First-principles data

Formula & Symmetry & Case & Theory & Remark & Result & lab value \\
\hline
Ag$_2$Te$_2$S(001) slab & No. 12 & - & r2SCAN+rVV10 & - & E$_{vac}$ − E$_F$ 5.1 eV & - \\
Ti$_3$Mo$_2$Ru$_2$(21$\bar{3}$7) slab & No. 166 & - & r²SCAN & - & E$_{vac}$ − E$_F$ 3.8 eV & - \\
ordered Mg$_{0.5}$Cd$_{0.5}$S(101) slab & No. 92 & - & r2SCAN+rVV10 & - & surface energy per unit area 0.6 J m-2 & - \\
MgHf & No. 187 & - & r2SCAN+rVV10 & - & volume per atom 22 Å^3/atom & - \\
AlHfTaO$_6$ & No. 60 & - & HSE & - & theoretical minimum direct band gap 5.41 eV; theoretical fundamental gap including spin–orbit effects 5.28 eV & - \\
NaTi$_4$S$_8$(100) slab & No. 216 & - & r²SCAN & - & surface energy per unit area 0.2 J m-2 & - \\
Ti$_2$TaC$_2$N(10$\bar{1}$2) slab & No. 194 & - & r²SCAN & - & E$_{vac}$ − E$_F$ 3.5 eV & - \\
Ti3TaC4 & Pm-3m & (100) surface, slab: large & r²SCAN & - & r²SCAN adsorption energy of H -0.36 eV & - \\
Mg$_{32}$Hf$_4$BiN$_3$ & No. 164 & - & r²SCAN & - & heat of formation -0.3 eV per atom & - \\
CdZnSi2As4 & I-4 & - & the study of doping limits (r2SCAN, against HSE06's band edges) & - & E$_{CBM}$ − E$_{pin}$ for n-type doping 0.40 eV; E$_F$ − E$_V$ at the p-type doping limit -0.09 eV; max(n-type doping limit below CBM, p-type doping limit above VBM) 0.40 eV & - \\
Be$_2$Al$_3$As$_3$Te$_2$ & No. 44 & - & r²SCAN & - & volume per atom 23 Å^3/atom & - \\
Cd2SbBr2 & P21 & - & r²SCAN & - & G-modulus 11 GPa; modulus of elasticity in tension 29 GPa & - \\
GdCuHg7Cd3Te4Se8 & P1 & - & r2SCAN+rVV10 & the magnetic order is undecided & total magnetic moment per atom 0.3 Bohr magnetons per atom & - \\
Ti$_2$IrO$_6$ & No. 136 & - & r2SCANh & - & theoretical minimum direct band gap 0.86 eV; theoretical density 6.77 g/cm³; decomposition energy ΔE$_d$ (compound minus competing phases) 73 meV per atom & - \\
Nb$_2$Au$_2$Hg$_7$Pb$_5$S$_4$(0001) slab & No. 156 & another cut & r²SCAN & - & surface energy per unit area 0.2 J m-2 & - \\
CuAlCOCl$_4$ & No. 2 & - & r2SCAN+rVV10 & - & volume per atom 23 Å^3/atom & volume = 24.41 Å³/atom (298 K, diffraction) \\